HSE06@PBE predicts that orthorhombic Ge$_2$N$_2$O in Cmc2$_1$ has a calculated min. direct gap of 4.263 eV.

PBE predicts that wurtzite Si$_{0.5}$Ge$_{0.5}$ in P6$_3$mc (+1.5% isotropic strain within the (0001) plane) has a calculated min. direct gap of 0.196 eV.

HSE06 predicts that trigonal ordered Ge$_{0.25}$Si$_{0.75}$ in P3m1 has a calculated min. direct gap of 1.317 eV.

PBEsol predicts that monoclinic K$_3$Na$_3$Cu$_6$As$_4$ in Cm (-2.25% isotropic strain within the (001) plane) has a calculated min. direct gap of 0.694 eV.

HSE06@PBE predicts that 2H-carborundum has a calculated min. direct gap of 5.071 eV. In experiments on SiC (cubic, F-43m), the smallest direct gap is 6.0 eV (300 K).

GLLB-SC predicts that Si2N2O in Cmc21 (+1% uniaxial strain along [001], other dimensions held) has a calculated min. direct gap of 7.763 eV.

GW (G0W0 from PBEsol) predicts that rhombohedral KInS$_2$ in R$\bar{3}$m has a calculated min. direct gap of 3.183 eV.

HSE06@PBE predicts that zincblende gallium mononitride (at 3 gigapascals) has a calculated min. direct gap of 2.883 eV. In the lab, GaN (zinc-blende, F-43m) at ambient pressure shows a band gap of 3.27 eV (approximate value).

rSCAN predicts that a 2D sheet of In$_3$Se$_2$S (in-plane strain: +0.5%, biaxial) has a calculated min. direct gap of 1.968 eV.

HSE06 predicts that hexagonal Sc$_2$InGaS$_6$ in P$\bar{6}$m2 has a calculated min. direct gap of 1.230 eV.

r2SCAN predicts that trigonal MgSnO$_2$ in P3m1 has a calculated min. direct gap of 1.095 eV.

mBJ predicts that h-boron nitride in P6$_3$/mmc (-3% isotropic strain within the (0001) plane) has a calculated min. direct gap of 5.626 eV. Experimentally, BN (hexagonal (h-BN), P63/mmc) has a smallest direct gap of 6.45 eV (film, doped, 300 K, photocurrent excitation spectroscopy).

PBEsol gives monoclinic PbCd$_3$S$_2$Se$_2$ in Cm (+2% isotropic strain within the (100) plane) a calculated min. direct gap of 1.225 eV.

HSE06@PBE gives trigonal ordered CdSe$_{0.5}$Te$_{0.5}$ in P3m1 a calculated min. direct gap of 0.825 eV.

LDA predicts that orthorhombic plumbous bromide in Pnma (-1% uniaxial deformation along [100]) has a calculated min. direct gap of 2.324 eV.

PBEsol predicts that β-InGaO$_3$ (+3% isotropic strain within the (001) plane) has a calculated min. direct gap of 1.207 eV. Experimentally, unstrained InGaO3 (β-Ga2O3 type, C2/m) has a band gap of 3.3 eV (approximate).

PBE0@PBE predicts that monoclinic In$_2$GaAl$_3$N$_6$ in Cm (-3.6% equibiaxial strain in (001), other strain components zero) has a calculated min. direct gap of 3.656 eV.

PBEsol predicts that a 2D sheet of lithium aluminum tetrabromide has a calculated min. direct gap of 3.294 eV.

HSE06 predicts that monoclinic GeSi$_2$O$_6$ in C2 has a calculated min. direct gap of 6.675 eV.

PBEsol predicts that MgCl2 in P42/mnm (+1% biaxial strain in the (001) plane) has a calculated min. direct gap of 4.332 eV. Experiment gives unstrained MgCl2 (R-3m) a band gap of 9.2 eV.

vdW-DF-cx predicts that rhombohedral Li$_2$TaNbO$_6$ in R$\bar{3}$ has a calculated min. direct gap of 2.833 eV.

HSE06@PBE gives W4SeS7 in R3m (-1% biaxial strain in the (0001) plane) a calculated min. direct gap of 1.996 eV.

HSE06 predicts that Cd2P2O7 in C2/m has a calculated min. direct gap of 5.222 eV.

PBEsol predicts that trigonal SbGaN$_2$ in P3m1 (remark: doubtful: the gap is so narrow that the bands may be crossed or inverted) has a calculated min. direct gap of 0.506 eV.

HSE06@PBE gives tetragonal ordered Hf$_{0.25}$Zr$_{0.75}$O$_2$ in P$\bar{4}$m2 (+1.6% isotropic strain within the (110) plane) a calculated min. direct gap of 6.142 eV.

r2SCAN gives tetragonal ordered Sn$_{0.25}$Ge$_{0.125}$Si$_{0.625}$ in P$\bar{4}$2m a calculated min. direct gap of 0.540 eV.

PBE gives SnSi4C5 in I-4m2 a calculated min. direct gap of 1.232 eV.

HSE03 predicts that 1T-hafnium(IV) sulfide in P$\bar{3}$m1 (-1% isotropic strain within the (0001) plane) has a calculated min. direct gap of 2.415 eV.

PBE predicts that a 2D sheet of ordered Hf$_{0.5}$Zr$_{0.5}$O$_2$ (uniaxial strain of +2% in the sheet plane, transverse to the shortest primitive vector) has a calculated min. direct gap of 4.612 eV.

PBE gives Ga3AlO6 in Cm (+1% biaxial strain in the (100) plane, other dimensions held) a calculated min. direct gap of 2.337 eV. As measured, Al0.5Ga1.5O3 (alloy, monoclinic beta, C2/m) has a band gap of 5.15 eV (film, XPS energy loss onset).

HSE06@PBE gives orthorhombic gold sesquioxide in Fdd2 a calculated min. direct gap of 2.646 eV.

PBE0@PBE gives β-Ge3N4 in P63/m a calculated min. direct gap of 4.051 eV.